Computed values

Task: estimate the DFT (r2SCAN) result for Al substituting for Zn in CaScZn4 (space group F-43m) (1 in 16).
Answer: density of states within about 0.4 eV of the Fermi level 0.485 states/eV per atom

Task: estimate the DFT (LDA) result for InGaNAs (space group Pmm2, no. 25).
Answer: density of states within about 0.4 eV of the Fermi level 0.189 states/eV per atom

Q: What does HISS give for TiRh intermetallic (space group Cmcm, no. 63)?
A: The computed band gap is 0.0 eV.
Experimentally, TiRh (phase not stated) has a band gap of 0 eV (a metal, no gap).

Q: What does DFT (PBEsol) give for the (110) surface plane of La8Ag2Al intermetallic (space group C2/m, no. 12) (9.8 Å film)?
A: The surface energy is 1.0 J/m2.

Q: What does DFT (LDA) give for the neutral V_As defect (site 3 of 3) in Al7P2As3Sb2 (space group R3m, no. 160) (56-atom cell, from the pure elements) (remark: doubtful: it includes the strain energy of another functional's geometry)?
A: The formation energy is 4.1 eV.

Task: estimate the hybrid DFT (HSE06) result for Al4PAs2Sb (space group I-4).
Answer: hole mass (harmonic mean over directions) 0.276 m_e

Task: estimate the GAM result for the (010) surface plane of Au3In5Sb (gold indium antimonide) (space group Imm2, no. 44) (13.9 Å film) (remark: doubtful: it includes the strain energy of another functional's geometry).
Answer: surface energy 0.2 J/m2

Q: What does DFT (PBEsol) give for the (001) surface plane of Sc5Ga2N7 (scandium gallium nitride) (space group C2/m, no. 12) (13.7 Å film)?
A: The computed smallest direct gap is 1.066 eV.

Task: estimate the DFT (PBEsol) result for an Al6PAs5(010) slab (space group Cm, no. 8) (12.0 Å film).
Answer: mean distance to the nearest neighbour 2.413 Å, distance between the film's outermost nuclei 10.48 Å and shortest distance between two atoms 2.353 Å

Task: estimate the vdW-DF result for La4HfZrRu2As4O4 (space group I-42m, no. 121) (remark: doubtful: it includes the strain energy of another functional's geometry).
Answer: energy of mixing from La2ZrRuAs2O2 and La2HfRuAs2O2 in the P-4m2 structure -0.204 meV/atom

Q: What does DFT (r2SCAN) give for SrAuZnSi2 (strontium gold zinc silicide) (space group I-4m2, no. 119)?
A: The density of states within about 0.4 eV of the Fermi level is 0.218 states/eV per atom.

Task: estimate the hybrid DFT (HSE06) result for the (11-20) surface of InSbO3 (space group R3m) (5.9 Å film) (remark: doubtful: the cells may differ in a second way, such as a distortion that only some of them made, so their differences needn't come from the stated change).
Answer: electron affinity 3.3 eV

Task: estimate the DFT (r2SCAN) result for the (010) surface of AgCu2AuSn2 (space group Cmcm) (6.3 Å film).
Answer: density of states within about 0.2 eV of the Fermi level 0.287 states/eV per atom

Task: estimate the r2SCAN+D3(BJ) result for PtSeTe (space group C2/m).
Answer: lattice constant a 12.45 Å, lattice constant b 3.894 Å, lattice constant c 12.40 Å and β of the conventional cell 114.2 °

Task: estimate the DFT (LDA) result for the (001) surface of WPd4 (space group I4/m) (9.6 Å film) (remark: doubtful: it includes the strain energy of another functional's geometry).
Answer: surface energy 2.7 J/m2

Task: estimate the DFT (LDA) result for MgCd2Se2Te (space group Cmc21, no. 36).
Answer: volume 28 Å³/atom

Task: estimate the B3LYP result for the Fe_Mg defect in trirutile-type magnesium ditantalate (1 in 4) (remark: doubtful).
Answer: computed widest gap near the Fermi level 2.762 eV
Experiment gives undoped MgTa2O6 (P42/mnm) a band gap of 4.28 eV (absorption edge in optical transmission).

Task: estimate the HSEsol result for an In2GaP2As(100) slab (space group I-4m2, no. 119) (6.1 Å film).
Answer: computed band gap 0.8 eV

Q: What does DFT (r2SCAN) give for ScHfRuCo intermetallic (space group F-43m, no. 216) (remark: doubtful: the cells may be in different spin or electronic states, so their differences needn't come from the stated change)?
A: The lattice constant a is 6.336 Å.

Task: estimate the hybrid DFT (HSE06) result for CsAgCl2 (space group P4/nmm).
Answer: volume 33 Å³/atom
Experimentally, CsAgCl2 (Cmcm) has a volume of 29.84 Å³/atom (diffraction).

Task: estimate the DFT (PBEsol) result for CdMg2Zn2O5 (space group C2).
Answer: hole mass (harmonic mean over directions) 0.773 m_e, median energy of the optical transitions 7.110 eV and energy of mixing from CdZn4O5 and CdMg4O5 in the I-4 structure -5.656 meV/atom

Task: estimate the vdW-DF-cx result for Zn2Hg3SeTe4 (space group C2, no. 5) (remark: doubtful: it includes the strain energy of another functional's geometry).
Answer: energy of mixing from Zn5SeTe4 and Hg5SeTe4 in the I-4 structure -7.018 meV/atom

Q: What does DFT (LDA) give for a (0001)-oriented film of Mn2Ga2Si (manganese gallium silicide) (about 10 Å thick (on the ordered crystal's own axes), with Al for the outermost Ga)?
A: The density of states within about 0.2 eV of the Fermi level is 0.593 states/eV per atom, the spin polarisation near the Fermi level is 21.26 % and the largest spin moment on one atom is 3.088 μB.

Task: estimate the BEEF-vdW result for the (110) surface of Gd2AgZn (space group P4/mmm) (7.6 Å film).
Answer: work function 3.4 eV

Q: What does WC give for a PoSe3(001) slab (space group Im-3m, no. 229) (14.7 Å film) (remark: doubtful: it includes the strain energy of another functional's geometry)?
A: The surface energy is 0.3 J/m2.

Q: What does MACE-MPA-0 (machine-learned potential) give for Cr2Co5Ir intermetallic (space group I4/mmm, no. 139) (remark: doubtful: the cell and its end members may not have kept one structure)?
A: The energy of mixing from CrIr3 and CrCo3 in the Pm-3m structure is 8.652 meV/atom.

Q: What does hybrid DFT (HSE06) give for the Bi_P defect (site 4 of 8) in Ta3Nb5P8 (tantalum niobium phosphide) (space group Cm, no. 8) (1 in 16)?
A: The substitution energy is 4.3 eV.

Task: estimate the DFT (PBEsol) result for the N_O defect (site 5 of 7) in BaH2SiP4O14 (space group P-1, no. 2) (7.14% N).
Answer: net spin moment of the cell 1 μB

Task: estimate the DFT (r2SCAN) result for double perovskite Sr2CoMoO6 (space group I4/m, no. 87).
Answer: reflectance at 589 nm 13.56 %, refractive index at 589 nm 2.025, extinction coefficient at 589 nm 0.469, refractive index at 193 nm 1.758 and extinction coefficient at 193 nm 0.919

Q: What does MACE-MPA-0 (machine-learned potential) give for the (11-20) surface plane of Cr4AuGaC2 (chromium gold gallium carbide) (space group P-6m2, no. 187) (4.3 Å film)?
A: The surface energy is 2.1 J/m2.

Task: estimate the MACE-MPA-0 (machine-learned potential) result for YLu3Sc4In2N10 (space group C2, no. 5).
Answer: volume 13 Å³/atom

Q: What does DFT (LDA) give for the (100) surface of BaZrN2 (space group P4/nmm) (4.1 Å film)?
A: The ionization potential is 3.1 eV.